At the GGA-PBEsol level, VSr$_{2}$ScO$_{6}$ [P4/mmm, tetragonal] shows a volume of 12 Å³ per atom.

At the GFN1-xTB (tight binding) level, NbWSe4 [Cm] shows a volume of 18 Å³ per atom.

According to GGA-PBE, Mn$_{6}$W$_{6}$C [Fd-3m, cubic] has a volume of 13 Å³ per atom.

According to GGA-PBEsol, Mg3S2Se [P3m1] has a volume of 24 Å³ per atom.

According to PET-MAD-S 1.6 (machine-learned potential), GaAl3N4 [Cm] (+1% biaxial strain in the (001) plane) has a volume of 11 Å³ per atom.

According to rev-vdW-DF2, NbWTe4 [#187] (uniaxial strain ε = +2% along [1-100]) has a volume of 26 Å³ per atom.

According to rigid-ion Morse (force field), SnZrSr$_{2}$O$_{6}$ [Amm2, orthorhombic] has a volume of 14 Å³ per atom.

According to PBE+D3(BJ), ReMo$_{2}$TiS$_{8}$ [P3m1, trigonal] has a volume of 17 Å³ per atom.

According to TPSS, SnMnAg$_{2}$ [Fm-3m, cubic] has a volume of 18 Å³ per atom.

According to MACE-MPA-0+D3(BJ) (machine-learned potential), orthorhombic Sb$_{2}$Se$_{3}$ (under biaxial strain of -1.5% in the (100) plane) has a volume of 27 Å³ per atom. Measurements on unstrained Sb2Se3 (Pnma) find a volume of 27.09 Å³/atom (diffraction).

According to GGA-PBEsol, AlGaPAs [P3m1, trigonal] (under biaxial strain of +0.5% in the (0001) plane) has a volume of 22 Å³ per atom.

At the GGA-PBE level, NaNbO3 [R3m] (+0.8% biaxial strain in the (0001) plane) shows a volume of 13 Å³ per atom. Measurements on unstrained NaNbO3 (Pbcm) find a volume of 11.88 Å³/atom (diffraction).

According to GGA-PBE, In$_{4}$Fe$_{2}$SmEr$_{2}$ [P-1, triclinic] has a volume of 22 Å³ per atom.

At the WC level, rock-salt NbC shows a volume of 11 Å³ per atom. In the lab, it shows a volume of 11.16 Å³/atom (diffraction).

At the SevenNet-0 (machine-learned potential) level, SrCaZr2O6 [P4/mmm] shows a volume of 15 Å³ per atom.

According to PET-OMat-S (machine-learned potential), wurtzite BP has a volume of 12 Å³ per atom. In experiments on BP (F-43m), the volume is 11.77 Å³/atom (diffraction).

At the PBE+U level, Mn$_{3}$ScLi$_{4}$O$_{8}$ [C2/m, monoclinic] shows a volume of 10 Å³ per atom.

At the GGA-PBEsol level, CoZnRb$_{2}$Cl$_{6}$ [P-3m1, trigonal] shows a volume of 25 Å³ per atom.

According to SevenNet-l3i5+D3(BJ) (machine-learned potential), Bi$_{5}$SbSe$_{4}$Te$_{5}$ [Cm, monoclinic] has a volume of 31 Å³ per atom.

At the optB88-vdW level, InCuSe$_{2}$ [P-4m2, tetragonal] (+2% strain applied along the [001] axis) shows a volume of 26 Å³ per atom. Experiment gives unstrained InCuSe2 (I-42d) a volume of 24.24 Å³/atom (diffraction).

According to GGA-PBEsol, CuTa [R-3m, rhombohedral] has a volume of 15 Å³ per atom.

According to GGA-PBEsol, Sr3Hf2TaO9 [P-3m1] has a volume of 13 Å³ per atom.

At the GGA-PBE level, AlScYN$_{3}$ [C2/m, monoclinic] (+1.2% strain applied along the [001] axis) shows a volume of 12 Å³ per atom.

At the r²SCAN level, LaCa$_{2}$CP [P4mm, tetragonal] (4 GPa) (remark: doubtful: the cell's symmetry or starting geometry may have kept it from a lower structure) shows a volume of 23 Å³ per atom.

According to EAM (force field), Ag$_{3}$Pd$_{3}$Fe$_{2}$ [P4mm, tetragonal] has a volume of 15 Å³ per atom.

At the SevenNet-l3i5 (machine-learned potential) level, Y$_{2}$O$_{3}$ [P-4m2, tetragonal] shows a volume of 16 Å³ per atom. As measured, Y2O3 (Ia-3) has a volume of 14.90 Å³/atom (295 K, diffraction).

At the GGA-PBE level, SiGe$_{5}$N$_{8}$ [Pm, monoclinic] (under biaxial strain of +2% in the (001) plane) shows a volume of 13 Å³ per atom.

According to RPBE, CuIn [Pm-3m] has a volume of 19 Å³ per atom.

At the GGA-PBEsol level, Al$_{2}$PAs [R3m, rhombohedral] (under biaxial strain of -1.2% in the (0001) plane) shows a volume of 21 Å³ per atom.

At the GGA-PBE level, Ir$_{2}$GdKSe$_{6}$ [P4/mmm, tetragonal] shows a volume of 24 Å³ per atom.

According to revPBE, Pb$_{2}$SSe [R-3m, rhombohedral] has a volume of 30 Å³ per atom.

According to PET-MAD-S 1.6 (machine-learned potential), IrPt$_{3}$Ge$_{2}$Si$_{2}$ [Pm, monoclinic] (under biaxial strain of -1.5% in the (010) plane) has a volume of 15 Å³ per atom.